We ran HSE06 on tetragonal Cu2ScAlSe4 in I-42m, #121 and found that its calculated smallest direct gap is 2.432 eV and its hole mass (harmonic mean over directions) is 0.822 m_e.
When rhombohedral ordered PbMgS1.5Se0.5 in R-3m, #166 (constrained to the Pb2Cd2S3Se lattice) is calculated with HSE06, the calculated smallest direct gap is 1.615 eV.
We ran DD-r2SCANH on rhombohedral TlPF6 in R-3m, #166 ((0001) biaxial strain, ε = +0.8%) and found that its calculated smallest direct gap is 9.852 eV.
We ran r2SCAN on zinc-blende GaN and found that its calculated smallest direct gap is 2.123 eV. In experiments on it, the band gap is 3.3 eV (cubic).
When Ca2MgAsSb in Cmc21 (at 6 GPa) is calculated with HSE06, the calculated smallest direct gap is 1.512 eV.
When tetragonal Tl2PtIBr5 in I4mm, #107 is calculated with SCAN+rVV10, the calculated smallest direct gap is 0.970 eV.
We ran HSE06 on orthorhombic LuY2N3 in Imm2, #44 and found that its calculated smallest direct gap is 3.223 eV.
When orthorhombic Pb3SiO8 in Cmmm, #65 (constrained to the Sn3SiO8 lattice) is calculated with r2SCANh, the calculated smallest direct gap is 1.440 eV.
We ran HSE06 on CuAu-ordered GaAlN2 in P-4m2 (+2.25% shear strain between [100] and [001]) and found that its calculated smallest direct gap is 4.182 eV, its energy relative to the unstrained cell is 3.040 meV/atom and its shear stress is 3.987 GPa.
We ran HISS on monoclinic MgSbSe2I in C2/m, #12 and found that its calculated smallest direct gap is 2.196 eV.
When hexagonal SiO2 in P6322, #182 (+0.8% [0001] uniaxial strain) is calculated with HSE06, the calculated smallest direct gap is 7.351 eV, the energy relative to the unstrained cell is 0.723 meV/atom and the uniaxial stress, positive in tension is 1.830 GPa. Experimentally, unstrained SiO2 (P42/mnm) has an optical gap of 8.75 eV (single crystal, 290 K, optical absorption threshold).
We ran CAM-B3LYP on tetragonal Bi3O4I in P4/mmm, #123 and found that its calculated smallest direct gap is 5.269 eV.
We ran SG4 on rhombohedral InB4NP4 in R3m, #160 and found that its calculated smallest direct gap is 0.711 eV.
We ran GW (G0W0@HSE06) on rhombohedral Al4C3 (+3% [11-20] uniaxial strain) and found that its calculated smallest direct gap is 2.945 eV.
When orthorhombic K2PtS2 in Immm, #71 ((010) biaxial strain, ε = +3%) is calculated with HSE06, the calculated smallest direct gap is 2.943 eV.
We ran DD-r2SCANH on orthorhombic ordered Rb0.5K0.5NaSe0.5S0.5 in Imm2, #44 and found that its calculated smallest direct gap is 4.435 eV.
We ran M06 on monoclinic GaNbO4 in C2/m, #12 and found that its calculated smallest direct gap is 6.279 eV.
When tetragonal CuAl2PS2 in I-4m2, #119 is calculated with HSE06, the calculated smallest direct gap is 2.297 eV and the hole mass (harmonic mean over directions) is 0.586 m_e.
When Li3NbO4 in I4/mmm (+1.5% biaxial strain in the (110) plane) is calculated with B3PW91, the calculated smallest direct gap is 2.996 eV, the energy relative to the unstrained cell is 2.410 meV/atom and the mean in-plane stress, positive in tension is 3.309 GPa.
We ran r2SCAN on tetragonal RbInF2Cl2 in P4/mmm, #123 (constrained to the CsInF2Cl2 lattice) and found that its calculated smallest direct gap is 4.030 eV.
We ran HSE06 on SrCaNI in P-3m1 and found that its calculated smallest direct gap is 3.103 eV.
We ran GLLB-SC on monoclinic ordered Sc0.25Al0.75N in Pm, #6 ((100) biaxial strain, ε = +3%) and found that its calculated smallest direct gap is 5.220 eV.
When monoclinic AlPO4 in P21, #4 ((001) biaxial strain, ε = +2.4%) is calculated with HISS, the calculated smallest direct gap is 8.208 eV.
When trigonal Sn2SiS2Se4 in P3m1, #156 is calculated with vdW-DF3-opt2 (remark: doubtful: the gap is so narrow that the bands may be crossed or inverted), the calculated smallest direct gap is 0.525 eV.
We ran HISS on tetragonal CuHg2InSe4 in I-4, #82 ((001) biaxial strain, ε = +0.5%) and found that its calculated smallest direct gap is 0.706 eV, its energy relative to the unstrained cell is 0.273 meV/atom and its mean in-plane stress, positive in tension is 0.339 GPa.
When pseudobrookite-type Ga2TiO5 is calculated with HSE06, the calculated smallest direct gap is 4.725 eV.
We ran M05-2X on brookite TiO2 (-0.8% [001] uniaxial strain) and found that its calculated smallest direct gap is 7.363 eV. Experimentally, unstrained TiO2 (brookite, Pbca) has a band gap of 3.0 eV.
We ran GW (G0W0@HSE06) on tetragonal BeCN2 in I-4m2, #119 (under 2.5 GPa) and found that its calculated smallest direct gap is 6.777 eV.
When wurtzite BeTe in P63mc, #186 ((0001) biaxial strain, ε = +2.4%) is calculated with PBEsol, the calculated smallest direct gap is 2.419 eV. Experiment gives unstrained BeTe (zinc blende, F-43m) a smallest direct gap of 4.1 eV (300 K, optical reflection).
When tetragonal Li2BaSbP in I4mm, #107 is calculated with HSE06, the calculated smallest direct gap is 0.888 eV.
When rhombohedral Be2CdZn2S5 in R3m, #160 ((11-20) biaxial strain, ε = +1%) is calculated with M06-SX, the calculated smallest direct gap is 3.265 eV.
We ran revTPSS on orthorhombic ordered CsSnCl2.5I0.5 in Amm2, #38 ((001) biaxial strain, ε = -1%) and found that its calculated smallest direct gap is 1.436 eV.